Simulation summary

A neutral Se-on-Si antisite (next to 2 Se and 2 Si) in a sheet of Si2Se (24-atom cell) was studied in HSE06, where its calculated largest eigenvalue gap in the neighborhood of the Fermi level equals 0.598 eV and its calculated highest occupied to lowest unoccupied eigenvalue gap equals 0.598 eV.

The (010) facet of RuPSe (P2_1/c) (11.8 Å thick) was studied in MS1, where its electron affinity χ equals 4.62 eV.

Al2B2P3Sb (R3m) was studied in HLE17, where its m_h* (harmonic average over directions) equals 0.306 m_0.

Within HSE06, Ca substituting for Ba in Ba2Au3SnSb4 (C222) (1 in 6) is found to have an energy of substitution of 1.19 eV.

The Li_i (q = 0) defect in Rb2MgMnF6 (Fm-3m) (40 atoms per supercell) was studied in r²SCAN, where its largest displacement magnitude among host-lattice atoms equals 0.353 Å.

Within r²SCAN, a neutral Al vacancy (site 1 of 3) in PtAgCuAl3 (Pmm2) (24-atom cell) is found to have an average DOS within approximately ±0.4 eV of the Fermi level of 0.373 states/eV per atom.

Measurements on bulk Sr3SiO (Pnma) find a band gap of 0.84 eV (powder, diffuse reflectance). The (001) facet of Sr3SiO (Pnma) (3.5 Å thick) was studied in AM05, where its calculated direct gap E_g,dir equals 0.325 eV.

Within HSE06, the (101) surface of La2PdGa10 (I4/mmm) (8.6 Å film) is found to have an average DOS within approximately ±0.2 eV of the Fermi level of 0.316 states/eV per atom.

Pd2Pt5Au3Ag (Cm) was studied in PBEsol, where its average DOS within approximately ±0.4 eV of the Fermi level equals 1.119 states/eV per atom and its Pd2Au8Ag–Pd2Pt8Ag mixing energy (C2/m endmembers as reference) equals 56.80 meV per atom.

Within r2SCAN+SOC, Sr4Cu3Ga (Pmm2) is found to have an average DOS within approximately ±0.4 eV of the Fermi level of 0.645 states/eV per atom.

Within r²SCAN, the (11-20) surface of BeZn4S3Te2 (R3m) (7.9 Å film) is found to have an electron affinity χ of 3.16 eV.

Within PBEsol, RhNi2Te6 (P-31m) is found to have a calculated E_gap of 0.00 eV.

YGa6 (P4/nbm) was studied in HSE06, where its calculated E_gap equals 0.00 eV.

Within PBEsol, In3GaPAs3 (P1) is found to have a calculated E_gap of 0.00 eV.

Within PBEsol, the (110) facet of MgW4Ir5 (P4/mmm) (3.9 Å thick) is found to have a surface energy σ of 3.28 J m⁻².

Within PBEsol, NbCo3 (R-3m) is found to have an a-axis lattice constant of 5.092 Å, a cell length c of 18.49 Å, a calculated density of 9.705 g/cc, an average distance from each atom to its closest neighbor of 2.459 Å and a shortest interatomic distance d_min of 2.403 Å.

Within PBEsol, the Bi_Sn defect in YIn2SnSe4 (P2/m) (1-in-4 replacement) is found to have an average DOS within approximately ±0.4 eV of the Fermi level of 0.285 states/eV per atom.

FeCo4Pt (P6/mmm) was studied in MACE-MPA-0 (machine-learned potential) (remark: without LO-TO splitting), where its highest Γ-point phonon frequency equals 253 1/cm.

The (100) surface of Mn4GaAl5 (C2/m) (17.7 Å film) was studied in AM05, where its net spin moment equals 1.00 μ_B/atom.

Within LDA, BaMgS2O8 (R-3) is found to have an electron effective mass of 0.50 m_0.

Within PBEsol, the (010) surface of CaPtGa2 (Cmcm) (5.0 Å film) (remark: doubtful) is found to have an average DOS within approximately ±0.2 eV of the Fermi level of 0.782 states/eV per atom.

The (110) facet of MgAg2TeSe4 (Imma) (11.1 Å thick) was studied in BLYP, where its workfunction equals 4.57 eV.

MgCd2Se3 (Imm2) was studied in r²SCAN, where its average volume per atom equals 27.9 A^3/atom.

A (100)-cut slab of NiAu5 (t_film ≈ 13 Å, surface ∥ parent {100}_tet, Zn replacing the outermost Au) was studied in HSEsol+SOC, where its workfunction equals 4.08 eV.

TiAu4 (I4/m) was studied in HSE06 (remark: doubtful: the average over energy may be far from the value at the Fermi level itself, and can even change the other way), where its average DOS within approximately ±0.2 eV of the Fermi level equals 0.394 states/eV per atom.

TiMn2O6 (P-31m) was studied in PBEsol (remark: not the ground state), where its heat of formation equals -2.20 eV per atom.

The Zr_Y defect in YPtSi (Pnma) (1-in-8 replacement) was studied in PET-MAD-S 1.6 (machine-learned potential), where its energy of substitution equals 0.42 eV.

Within PBEsol, the (11-20) surface of Mg2CdHgSe4 (P3m1) (4.3 Å film) is found to have a valence band maximum below the vacuum level of 5.94 eV.

Within LAK, SrCaMg4Ag2 (Pmm2) (remark: doubtful: it includes the strain energy of another functional's geometry) is found to have a SrCaAg6–SrCaMg6 mixing energy (Pmm2 endmembers as reference) of -38.14 meV per atom.

Within r²SCAN, SnTe3 (P4/mmm) is found to have an average DOS within approximately ±0.4 eV of the Fermi level of 0.458 states/eV per atom.

Within PET-OMAD-S (machine-learned potential), the Vac_Cu (q = 0) defect (site 2 of 7) in Pd2Cu13 (P-1) (copper-rich, 30 atoms/cell) is found to have a formation energy E_f of 1.24 eV.

As measured, KTaO3 (Pm-3m) has a volume of 12.69 Å³/atom (298 K, diffraction). potassium tantalate (R-3) was studied in r2SCAN+rVV10, where its average volume per atom equals 15.0 A^3/atom.